1. ScN in P-6m2: LDA average volume per atom 11.1 Å3/atom; vs experiment: ScN (Fm-3m): volume 10.94 Å³/atom (diffraction)